Q: What does GGA-PBEsol give for TaNbO₅ (Pm, no. 6) (remark: doubtful: it includes the strain energy of another functional's geometry)?
A: The formation enthalpy is -2.8 eV per atom.

Task: estimate the GFN1-xTB (tight binding) result for W₃ReS₈ (P6̄m2, no. 187) (remark: doubtful: it relaxed to a cell whose proportions differ from the given one's by over 8%).
Answer: density of states N(E) averaged over approximately E_F ± 0.4 eV 0.193 states/eV per atom

Task: estimate the revPBE result for MgZnTe₂ (P3m1, no. 156) (+1.5% isotropic strain within the (112̄0) plane).
Answer: energy relative to the unstrained structure 2.998 meV/atom and mean in-plane normal stress in the tension-positive convention 0.972 GPa

Q: What does GGA-PBE give for In₂Al₃PSb₄ (R3m, no. 160) (same cell size and shape as In₂Ga₃PSb₄) (remark: doubtful)?
A: The density of states N(E) averaged over approximately E_F ± 0.2 eV is 0.038 states/eV per atom.

Task: estimate the r²SCAN result for ZrAl3-type Pd₃In (I4/mmm, no. 139).
Answer: volumetric mass density 11.28 g/cm^3, mean NN distance 2.794 Å, unit cell dimension a 4.086 Å, lattice parameter c 15.30 Å and ⟨d⟩ from the In site to its 12 NNs 2.829 Å

Q: What does PW91 give for α-cobalt (P6₃/mmc, no. 194)?
A: The magnetic moment per atom is 1.5 Bohr magnetons per atom.
As measured, Co (P63/mmc) has a saturation moment per atom of 1.72 μB (extrapolated to 0 K).

Q: What does PBE0@PBE give for TlSbO₃ (R3̄, no. 148)?
A: The computed E_g (direct) is 4.121 eV.

Task: estimate the LAK result for trigonal cesium antimony chloride (P321, no. 150) (pressure: 2 GPa).
Answer: directional harmonic mean hole mass ⟨1/m_h*⟩⁻¹ 0.952 m0

Q: What does GGA-PBEsol give for RuNiAl₂ (P4/mmm, no. 123) (-2% isotropic strain within the (110) plane)?
A: The strain component in the direction normal to (110) is 1.227 %.

Q: What does GGA-PBE give for V₄Ni₂B (Fd3̄m, no. 227)?
A: The magnetic moment per atom is 0.1 Bohr magnetons per atom.

Task: estimate the PET-MAD-S 1.6 (machine-learned potential) result for niobium phosphide (NbP) (I4₁md, no. 109) (-3% biaxial (001) strain at constant perpendicular cell length) (remark: without LO-TO splitting).
Answer: ω_max(Γ) 409 cm⁻¹
Experimentally, unstrained NbP (I41md) has a highest zone-centre phonon of 391 cm⁻¹ (single crystal, Raman at room temperature).

Task: estimate the GGA-PBEsol result for lithium chromium titanate (LiCrTiO₄) (Imma, no. 74) (+2.4% isotropic strain within the (010) plane).
Answer: computed bandgap energy 0.9 eV

Q: What does GGA-PBE give for alpha-GaPO4 (P3121) (-1% biaxial strain in the (0001) plane)?
A: The effective mass of electrons is 0.51 m0.

Q: What does r2SCAN+D3(BJ) give for B₃P₂As (I4̄m2, no. 119) (under uniaxial strain of +1% in the [100] direction)?
A: The directional harmonic mean hole mass ⟨1/m_h*⟩⁻¹ is 0.254 m0, the energy relative to the unstrained structure is 1.267 meV/atom and the uniaxial normal stress (compression negative) is 3.697 GPa.

Q: What does PW91 give for WMoO₆ (Fm3̄m, no. 225)?
A: The atomic volume is 14 Å³/atom.

Task: estimate the r²SCAN result for tetragonal barium peroxide (I4/mmm, no. 139) (+3% [110] uniaxial strain, lateral dimensions fixed).
Answer: effective mass of electrons 0.58 m0

Q: What does HSE give for In₂AlN₃ (Cmc2₁, no. 36) (-0.8% isotropic strain within the (100) plane)?
A: The computed bandgap energy is 2.0 eV.

Task: estimate the DFT-LDA result for Fe₂Co₅ (I4/mmm, no. 139) (remark: doubtful).
Answer: formation enthalpy 0.0 eV per atom

Q: What does MACE-MPA-0 (machine-learned potential) give for SnGe₄S₅ (Cm, no. 8)?
A: The atomic volume is 22 Å³/atom.

Task: estimate the GFN1-xTB (tight binding) result for GeSi₃ (R3m, no. 160) (-2% isotropic strain within the (0001) plane) (remark: without LO-TO splitting).
Answer: ω_max(Γ) 471 cm⁻¹
Experiment gives Si0.75Ge0.25 (diamond-type random alloy, Fd-3m) a highest zone-centre phonon of 502 cm⁻¹ (film, 300 K, Raman scattering).

Task: estimate the GGA-PBE result for Zn₂HgTe₃ (Imm2, no. 44).
Answer: atomic volume 32 Å³/atom

Q: What does PET-MAD-S 1.6 (machine-learned potential) give for cubic LaAlO3 (Pm-3m) (+1.6% biaxial strain in the (001) plane)?
A: The atomic volume is 11 Å³/atom.
Measurements on unstrained LaAlO3 (Pm-3m) find a volume of 11.08 Å³/atom (diffraction).

Task: estimate the GLLB-SC result for MgSnS₂ (P4/nmm, no. 129) (pressure: 2 GPa).
Answer: effective mass of electrons 0.73 m0

Q: What does r²SCAN give for CaPbZr₂O₆ (Pmm2, no. 25)?
A: The unit cell dimension a is 4.068 Å, the b lattice parameter is 8.186 Å, the lattice parameter c is 4.322 Å, the volumetric mass density is 6.065 g/cm^3 and the mean NN distance is 2.109 Å.